Task: estimate the SevenNet-l3i5 (machine-learned potential) result for tetragonal Ir2PtAl3 (space group P4/mmm).
Answer: K_0 221 GPa

Q: What does DFT-HSE06 give for orthorhombic KMn2H7 (space group Cmmm)?
A: The D(E) averaged from about 0.2 eV below to about 0.2 eV above E_F is 0.055 states/eV per atom, the spin polarization near the Fermi level is 99.93 % and the maximum local spin moment is 3.557 Bohr magnetons.

Q: What does SevenNet-l3i5+D3(BJ) (machine-learned potential) give for NbOBrI2 (space group C2/m) (at 1 GPa)?
A: The volume is 27.5 Å³/atom.

Q: What does rev-vdW-DF2 give for Mn2Fe5Pd (space group P4mm)?
A: The D(E) averaged from about 0.2 eV below to about 0.2 eV above E_F is 1.157 states/eV per atom, the spin polarization near the Fermi level is 18.56 % and the maximum local spin moment is 2.785 Bohr magnetons.

Q: What does PET-OMat-S (machine-learned potential) give for ScAgSe2 (space group P-3m1) (+2.25% biaxial strain in the (10-10) plane, other dimensions held)?
A: The strain energy E_s is 8.968 meV/atom and the mean biaxial stress (tension positive) is 2.745 GPa.

Task: estimate the DFT-HSE06 result for Na2InGaTe4 (space group Amm2) (remark: doubtful).
Answer: hole effective mass (harmonic mean over directions) 1.121 m₀

Task: estimate the SCAN+rVV10 result for In2Al3AsP4 (space group R3m) (+1.6% biaxial strain in the (0001) plane).
Answer: calculated band gap 1.23 eV

Q: What does DFT-r2SCAN give for Pt4Ni4Ga (space group I4/mmm)?
A: The K_0 is 227 GPa.

Task: estimate the DFT-r2SCAN result for hexagonal MnSe (manganese(II) selenide) (space group P6_3mc) (remark: not the ground state).
Answer: hole effective mass (harmonic mean over directions) 0.301 m₀ and maximum local spin moment 4.492 Bohr magnetons

Q: What does DFT-PBEsol give for La2Mn2CGa2 (space group C2/m)?
A: The E_f is -0.32 eV/atom.

Q: What does DFT-PBEsol give for orthorhombic CdNiO2 (space group Pmmm)?
A: The volume is 11.1 Å³/atom.

Task: estimate the MACE-MPA-0 (machine-learned potential) result for rhombohedral AgRh2CoAl4 (space group R-3m).
Answer: volume 13.7 Å³/atom

Q: What does rev-vdW-DF2 give for L10 AuCu (space group P4/mmm) (-3% biaxial strain in the (100) plane)?
A: The volume is 14.6 Å³/atom.
Measurements on unstrained AuCu (P4/mmm) find a volume of 14.39 Å³/atom (diffraction).

Task: estimate the HSE06+D3 result for triclinic C10H10Au2Cl2N2O2 (space group P-1).
Answer: calculated band gap 3.20 eV

Task: estimate the HSE06+D3(BJ) result for monoclinic C4H10N2O4 (space group P2_1/c).
Answer: volume 8.5 Å³/atom
As measured, it has a volume of 7.75 Å³/atom (298 K, diffraction).

Task: estimate the DFT (LDA) result for tetragonal InAl4P2As3 (space group I-4m2).
Answer: c33 112.2 GPa, c44 52.50 GPa, Poisson's ratio from the Hill-averaged bulk and shear moduli 0.273, estimated Vickers hardness (empirical correlation) 6.207 GPa, longitudinal sound speed in the polycrystalline material 5.886 km/s and speed of sound (shear waves, polycrystal) 3.292 km/s